DFT results

Q: What does r2SCAN meta-GGA give for K3BP2 [C2/c]?
A: The compression modulus is 20 GPa.

Task: estimate the r2SCAN meta-GGA result for Ga3Ni2Ca3 [Cmcm].
Answer: mean atomic volume 20.6 Å³ per atom

Q: What does r2SCAN meta-GGA give for In2AgSc [P4/mmm]?
A: The compression modulus is 77 GPa.

Task: estimate the r2SCAN meta-GGA result for Mg56Si7CN48 [F222].
Answer: mean atomic volume 11.2 Å³ per atom

Task: estimate the HSE06 hybrid DFT result for iridium trifluoride (IrF3) [R-3c].
Answer: calculated energy gap 3.30 eV

Task: estimate the HSE06 hybrid DFT result for AlNa3Se3 [P21/c].
Answer: calculated energy gap 3.52 eV

Q: What does r2SCAN meta-GGA give for Sc3Fe2Si3 [Cmcm]?
A: The mean atomic volume is 16.0 Å³ per atom.

Q: What does r2SCAN+U give for a neutral missing oxygen atom (V_O) in TiAlFeO5 [Cmc21]?
A: The M_tot(with vacancy) − M_tot(pristine) is 2 μ_B.

Task: estimate the r2SCAN meta-GGA result for BaMn3O6 [Pnma].
Answer: compression modulus 98 GPa

Task: estimate the r2SCAN meta-GGA result for Hf3Si [P42/n].
Answer: compression modulus 133 GPa

Q: What does r2SCAN meta-GGA give for Er4PSe3 [Cmmm]?
A: The elongation of the Wulff polyhedron is 1.01, the equilibrium morphology flatness is 1.008, the relative area of the most exposed facet family in the Wulff construction is 65 %, the average surface energy of the equilibrium crystal shape is 0.70 J/m², the ΔEf (5 nm particle) is -1.864 eV/atom and the sphericity (Wulff construction) is 0.81.

Task: estimate the r2SCAN+rVV10 result for a (001) slab of Sc4SbTe4 [C2/m].
Answer: E_surf 0.49 J/m²

Q: What does r2SCAN meta-GGA give for a (10-10) slab of Cu9Mg2Dy [P63/mmc]?
A: The E_surf is 1.41 J/m².

Task: estimate the r2SCAN+U+rVV10 result for VCa2O3 [P-3m1].
Answer: enthalpy of formation -2.91 eV/atom

Q: What does evGW0 give for Sn3GeO5 [P21]?
A: The calculated energy gap is 3.12 eV.

Task: estimate the HSE06 hybrid DFT result for cubic NbBaO3.
Answer: magnetization M 0.07 μB per atom

Q: What does DD-r2SCANH with spin-orbit coupling give for ZnNaP [P4/nmm]?
A: The calculated energy gap is 1.90 eV.

Q: What does DD-r2SCANH with spin-orbit coupling give for V2Te2O9 [Fdd2]?
A: The energy by which the lowest direct gap exceeds the band gap with the DD-r2SCANH functional is 0.00 eV.

Task: estimate the r2SCAN meta-GGA result for a (001) slab of ZnCu2Ni [P4/mmm] (spin-unpolarized).
Answer: E_surf 1.81 J/m²

Q: What does HSE06 hybrid DFT give for NaLaScSbO6 [Pc]?
A: The magnetization M is 0.00 μB per atom.

Q: What does r2SCAN meta-GGA give for CoAu2O5 [P-1]?
A: The enthalpy of formation is -0.27 eV/atom.

Task: estimate the r2SCAN meta-GGA result for Cr2AgTe4 [Fd-3m].
Answer: largest atom-resolved magnetic moment 3.14 μ_B, magnetic polarization J 0.35 T, spin polarization ratio at the Fermi energy (absolute value) 24 % and min(E_non-FM) − EFM 35 meV per magnetic atom

Task: estimate the DD-r2SCANH with spin-orbit coupling result for Ta3NaO8 [C2/c].
Answer: energy by which the lowest direct gap exceeds the band gap with the DD-r2SCANH functional 0.11 eV

Q: What does DD-RSH-CAM with spin-orbit coupling give for Zn5Te4Se [P3m1]?
A: The calculated energy gap is 1.65 eV.

Q: What does QSGW give for BiYTe3 [R3m]?
A: The Eg^dir (QSGW) is 1.50 eV.

Task: estimate the the study of adsorption in HSE06 (starting from r2SCAN's structures) result for the (10-14) surface of SmNiP [P63/mmc].
Answer: COOH adsorption energy (HSE06) -2.37 eV, HSE06-calculated ΔΔE_ads(COOH − HCOO) 0.739 eV and HCOO adsorption energy (HSE06) -3.11 eV

Q: What does r2SCAN meta-GGA give for aluminum orthophosphate (AlPO4) [P21]?
A: The magnetization M is 0.00 μB per atom.

Task: estimate the r2SCAN meta-GGA result for LaN2 [C2/c].
Answer: enthalpy of formation -1.05 eV/atom

Task: estimate the r2SCAN+rVV10 result for ZnZr2 [I4/mmm].
Answer: magnetization M 0.00 μB per atom

Task: estimate the HSE06 hybrid DFT result for SnGeTe2 [Pm].
Answer: calculated direct gap Eg^dir 0.33 eV and bandgap calculated with spin–orbit coupling (SOC) 0.22 eV

Task: estimate the HSE06+D3 result for ZnCu2GeSe2S2 [Pmn21].
Answer: calculated direct gap Eg^dir 1.67 eV, bandgap calculated with spin–orbit coupling (SOC) 1.66 eV, mass density 5.16 g/cm3 and ΔE vs. competing phases -1 meV per atom
When ZnCu2GeSe2S2 (alloy, I-4) is measured, the band gap is 1.69 eV (film, external quantum efficiency edge).

Q: What does r2SCANh give for Sc4C3 [I-43d]?
A: The mean atomic volume is 13.3 Å³ per atom.